Calculated properties

optB86b-vdW predicts that a sheet of VNbS4 (+4% biaxial strain in its plane) has a density of states within about 0.2 eV of the Fermi level of 0.586 states/eV per atom, a spin polarisation near the Fermi level of -43.28 % and a largest spin moment on one atom of 0.877 μB.
PBE+D3 predicts that In2SeS in #31 (-1.6% biaxial strain in the (001) plane) has a hole mass (harmonic mean over directions) of 0.440 m_e.
HSE06@PBE gives Zn3Na2Te4 in #215 a theoretical smallest direct gap of 1.900 eV.
r2SCAN predicts that Zr2CaSrO6 in #99 has a formation energy of -3.55 eV per atom.
r2SCAN gives AlV in #123 (on the lattice of TiAl) a magnetic moment of 0.11 μB per atom.
MACE-MPA-0 (machine-learned potential) gives HfNbS4 in P-4m2 a lowest optical phonon at the zone centre (negative if imaginary) of 44.54 cm⁻¹.
LAK gives Ti2ScKO6 in #25 (remark: doubtful) an electron effective mass of 1.54 electron masses.
r2SCAN predicts that fluorite-type cobalt disilicide in #225 (at 6 GPa) has a lowest optical phonon at the zone centre (negative if imaginary) of 359.3 cm⁻¹.
r2SCAN gives SnIn2CdO6 in #187 a density of 6.721 g/cm³, a mean distance to the nearest neighbour of 2.069 Å, a lattice constant a of 3.557 Å, a lattice constant c of 12.55 Å and a mean distance from the Sn site to its 5 nearest neighbours of 2.022 Å.
LDA (VWN) predicts that cadmium selenide in #225 (started as Pnma) (remark: doubtful) has a density of states within about 0.4 eV of the Fermi level of 0.208 states/eV per atom.
PBE gives Na3PS2Se2 in #42 a static dielectric constant of 11.5.
PBEsol predicts that a nanosheet of hafnium diselenide (+4% biaxial strain in its plane) has an electron affinity of 4.91 eV.
PBEsol predicts that CuPt-type GaInAs2 (+0.5% uniaxial strain along [0001]) has a volume of 25.6 Å³ per atom.
PBEsol gives Ga2SnO4 in #40 (+2.25% shear strain between [001] and [100]) an energy relative to the unstrained cell of 0.792 meV/atom and a shear stress of 0.768 GPa.
PET-MAD-S 1.6 (machine-learned potential) gives Y6ScAlN8 in P2/m (+1.5% uniaxial strain along [100], other dimensions held) an energy relative to the unstrained cell of 2.627 meV/atom and a uniaxial stress, positive in tension of 4.103 GPa.
MACE-MPA-0+D3(BJ) (machine-learned potential) gives BaO6BrCl in #9 a shear modulus (Hill average) of 12.11 GPa, a Young's modulus (Hill average) of 29.56 GPa, a Poisson's ratio (Hill average) of 0.221, a longitudinal speed of sound in a polycrystal of 3.064 km/s, a transverse speed of sound in a polycrystal of 1.835 km/s and an elastic Debye temperature of 231.1 K.
PBE gives Sn8AuPd in #21 a longest distance from Sn to its first shell of neighbours of 3.098 Å.
In experiments on unstrained TiO2 (anatase, I41/amd), the hole mass is 0.8 m_e (298 K). GFN1-xTB (tight binding) predicts that titania(B) (-0.75% biaxial strain in the (100) plane) (remark: doubtful) has a hole mass (harmonic mean over directions) of 2.950 m_e.
PBEsol predicts that AlCrNbC in #187 (+1.6% biaxial strain in the (11-20) plane) has a density of states within about 0.2 eV of the Fermi level of 0.687 states/eV per atom, an energy relative to the unstrained cell of 7.486 meV/atom and a mean in-plane stress, positive in tension of 6.030 GPa.
PBEsol gives CdCO in #24 (+2% biaxial strain in the (001) plane) an energy relative to the unstrained cell of 0.785 meV/atom and a mean in-plane stress, positive in tension of 0.490 GPa.
r2SCAN predicts that NbS2Cl2 in C2/m (-3.6% uniaxial strain along [001]) (remark: doubtful) has an electron effective mass of 0.86 electron masses.
AM05 gives Cu2NiO3 in P42/mmc (+2.4% uniaxial strain along [110], other dimensions held) a density of states within about 0.4 eV of the Fermi level of 0.637 states/eV per atom.
r2SCAN gives Mo3VN4 in #164 (+1% biaxial strain in the (0001) plane) a strain normal to the (0001) plane of -0.547 %.
PBEsol+D3 predicts that trigonal Se in P3221 (-1.6% biaxial strain in the (0001) plane) has a lowest optical phonon at the zone centre (negative if imaginary) of 136.8 cm⁻¹.
LDA (VWN) predicts that ZrReS4 in P-6m2 has a density of states within about 0.2 eV of the Fermi level of 0.595 states/eV per atom.
PBE predicts that AlScN2 in #123 has a lattice constant a of 3.061 Å, a lattice constant c of 4.348 Å, a density of 4.075 g/cm³, a mean distance to the nearest neighbour of 2.164 Å, a shortest distance from Al to its first shell of neighbours of 2.164 Å and a longest distance from Al to its first shell of neighbours of 2.174 Å.
HSE03 gives a sheet of WSSe an electron affinity of 3.55 eV.
PBEsol predicts that Fe4BaKAs4 in #12 (+0.75% biaxial strain in the (100) plane) has a magnetic moment of 0.16 μB per atom.
PBEsol gives InBP2 in #115 (+4.5% biaxial strain in the (001) plane) a volume of 18.5 Å³ per atom.
Measurements on unstrained Li2O (Fm-3m) find a volume of 8.19 Å³/atom (diffraction). PBE+D3(BJ) predicts that alpha-lithia (-1% biaxial strain in the (111) plane) has a volume of 7.6 Å³ per atom.
r2SCAN gives PtCrTi2 in #225 (remark: doubtful) a density of states within about 0.2 eV of the Fermi level of 0.227 states/eV per atom.
PBE predicts that wurtzite-derived zinc silicon nitride (-1.5% uniaxial strain along [010]) has a theoretical band gap of 3.29 eV.